Simulation summary

GGA-PBEsol run on zirconium niobium titanium silicide ZrNbTi2Si4 in Pmmm finished: volume = 15.3 Å³/atom
TPSS run on bismuth ruthenium iron oxide Bi2RuFeO6 in R3, biaxially strained by +3% in the (0001) plane finished: net magnetic moment = 0.38 μB/atom
GGA-PBE run on strontium tin titanium oxide Sr2SnTiO6 in P4/mmm finished: volume = 13.2 Å³/atom
GGA-PBE run on gallium lead bismuth oxide GaPb2BiO6 in Fm-3m finished: volume = 13.9 Å³/atom
rigid-ion Morse (force field) run on SnGeSi2O8 in Pm, pressure: 5 GPa finished: volume = 9.3 Å³/atom
r²SCAN run on TaNbC2 in C2/m, -1.6% uniaxial strain along [001] finished: volume = 11.1 Å³/atom
B3LYP run on Ca3AsSb in Pmm2, biaxially strained by -1% in the (001) plane finished: theoretical band gap = 1.74 eV
HSE06 run on TaVO5 in P2/m, at 15 GPa finished: theoretical band gap = 1.68 eV
GGA-PBEsol run on lanthanum yttrium niobium oxide LaYNb2O8 in C2, sheared by +4.5% between the [100] and [010] axes finished: mean electron effective mass = 1.29 m_e
WC run on RuCu2Al6 in I4/mmm, +3% biaxial strain in the (001) plane finished: density of states within about 0.2 eV of the Fermi level = 0.439 states/eV per atom
GGA-PBEsol run on cubic sodium thioantimonate, ε_[111] = +1%, uniaxial finished: lowest optical phonon at the zone centre (negative if imaginary) = 61.89 cm⁻¹, mean electronic relative permittivity = 5.074, long-wavelength refractive index (mean over directions) = 2.252
r²SCAN run on ordered Hf0.5Zr0.5O2 in Pc, pressure: 8 GPa finished: theoretical band gap = 4.67 eV
rev-vdW-DF2 run on cubic germanium telluride in Fm-3m finished: theoretical band gap = 0.49 eV; vs experiment: GeTe (amorphous): optical gap 0.7 eV (amorphous)
GGA-PBE run on CdSnO2 in I4mm finished: volume = 18.6 Å³/atom
LDA run on Hf3Se4Te2 in P-3m1 (remark: doubtful: it includes the strain energy of another functional's geometry) finished: formation energy = -1.14 eV/atom
GGA-PBE run on WMoS4, sheet finished: electron affinity = 4.10 eV
r²SCAN run on vanadium ruthenium oxide VRuO4 in Cmmm, ε_[001] = -2.4%, uniaxial (remark: doubtful: it includes the strain energy of another functional's geometry) finished: energy relative to the unstrained cell = 3.741 meV/atom
GGA-PBE run on 1T-vanadium diselenide finished: density of states within about 0.2 eV of the Fermi level = 0.517 states/eV per atom, mean Fermi velocity = 2.793 10⁵ m/s, spin polarisation near the Fermi level = 9.97 %, largest spin moment on one atom = 0.845 μB
GGA-PBEsol run on ordered InSb0.25As0.75 in P-43m (remark: doubtful: the k-mesh, or the interpolation on it, may be too coarse) finished: Vickers hardness (empirical estimate) = 2.504 GPa, longitudinal speed of sound in a polycrystal = 3.627 km/s, transverse speed of sound in a polycrystal = 1.719 km/s, elastic Debye temperature = 185.7 K
GGA-PBE run on Mg6S3Te2Se in P31m, biaxially strained by +1% in the (0001) plane finished: volume = 27.4 Å³/atom
GGA-PBEsol run on cadmium zinc nitride Cd2ZnN2 in I4/mmm, ε_[110] = +0.75%, uniaxial finished: lattice constant a = 3.382 Å, lattice constant c = 12.68 Å, density = 7.289 g/cm³, mean distance to the nearest neighbour = 2.059 Å, shortest distance from Zn to its first shell of neighbours = 1.839 Å, longest distance from Zn to its first shell of neighbours = 1.839 Å
GGA-PBEsol run on lead iron hafnium oxide PbFe2HfO6 in R32 finished: formation energy = -1.74 eV/atom
PET-OMat-S (machine-learned potential) run on cobalt nickel silicide CoNi4Si10 in Immm, biaxially strained by -2.4% in the (001) plane finished: volume = 12.8 Å³/atom
GFN1-xTB (tight binding) run on indium gallium aluminum phosphide In2GaAl2P5 in R3m finished: volume = 23.5 Å³/atom
GGA-PBE run on strontium ruthenium tin oxide Sr2RuSnO6 in I4/m, pressure: 10 GPa finished: theoretical band gap = 0.00 eV
GFN1-xTB (tight binding) run on In2Al3P2As3 in R3m, pressure: 8 GPa finished: volume = 21.3 Å³/atom
GGA-PBEsol run on hexagonal lanthana in P-3m1, +3% [11-20] uniaxial strain, lateral dimensions fixed finished: lowest optical phonon at the zone centre (negative if imaginary) = 99.70 cm⁻¹
GGA-PBEsol run on strontium manganite in Pm-3m, pressure: 4.5 GPa finished: elastic constant C44 = 125.5 GPa, largest spin moment on one atom = 2.325 μB, Poisson's ratio (Hill average) = 0.252, longitudinal speed of sound in a polycrystal = 7.911 km/s, transverse speed of sound in a polycrystal = 4.555 km/s, elastic Debye temperature = 685.4 K; vs experiment: SrMnO3 (Pm-3m) at ambient pressure: ordered moment 2.6 μB (for Mn, 77 K, neutron diffraction)
GGA-PBE run on Ag2Cu3NiSn2 in Pm finished: formation energy = 0.02 eV/atom
GGA-PBE run on NbW2S6, sheet, +2% biaxial strain in its plane finished: work function = 5.81 eV
GGA-PBEsol run on VWSe4, sheet, on the lattice of MoWSe4 finished: net magnetic moment = 0.06 μB/atom
GGA-PBE run on zinc hafnium tin oxide Zn2HfSnO6 in R3, sheared by +4.5% between the [0001] and [11-20] axes finished: mean electron effective mass = 0.28 m_e